DFT results

compound & symmetry & case & theory & volume [Å³ per atom] & lab value \\
\hline
orthorhombic GaHg$_{2}$AgS$_{4}$ & Pmn2$_{1}$, orthorhombic & - & SevenNet-l3i5 (machine-learned potential) & 24.6 & - \\
rhombohedral Al$_{3}$Ga$_{4}$InSb$_{8}$ & R3m, rhombohedral & (10-10) biaxial strain, ε = +1.2% & PET-MAD-S 1.6 (machine-learned potential) & 30.4 & - \\
2H-silicon carbide & - & -1.5% uniaxial strain parallel to [0001] & PET-OMAD-S (machine-learned potential) & 10.2 & unstrained SiC (P63mc): volume = 10.34 Å³/atom (diffraction) \\
orthorhombic AlGa$_{3}$Sb$_{2}$As$_{2}$ & Pmm2, orthorhombic & (100) biaxial strain, ε = +1% & DFT-PBEsol & 26.1 & - \\
Hf2NbTiO8 & P-42m & - & DFT-PBEsol & 10.5 & - \\
tetragonal GeSb$_{2}$Se$_{4}$ & I-4m2, tetragonal & - & DFT-r2SCAN & 26.1 & - \\
Li2VNbO6 & R-3 & - & MACE-MPA-0+D3(BJ) (machine-learned potential) & 10.1 & - \\
tetragonal V$_{2}$Se$_{5}$ & I4/mmm, tetragonal & under 4 GPa pressure & DFT-PBEsol & 30.5 & - \\
monoclinic Ga$_{6}$N$_{5}$P & Cm, monoclinic & - & MACE-MPA-0 (machine-learned potential) & 13.1 & - \\
rhombohedral SnGe$_{9}$ & R3m, rhombohedral & - & DFT-PBEsol & 24.0 & - \\
ZrWGa6 & C2/m & +1% biaxial strain in the (010) plane & MACE-MPA-0 (machine-learned potential) & 16.3 & - \\
orthorhombic CuMgPCl & Pmm2, orthorhombic & - & DFT-PBE & 22.7 & - \\
Pb2InTaO6 & I4/m & - & DFT-PBEsol & 13.6 & - \\
IrNiGeSi & Pmn21 & - & SevenNet-l3i5 (machine-learned potential) & 14.2 & - \\
SnSiS4 & I-4 & - & PET-OMat-S (machine-learned potential) & 27.0 & - \\
LiHgSi12 & P6/mmm & - & DFT-r2SCAN & 29.0 & - \\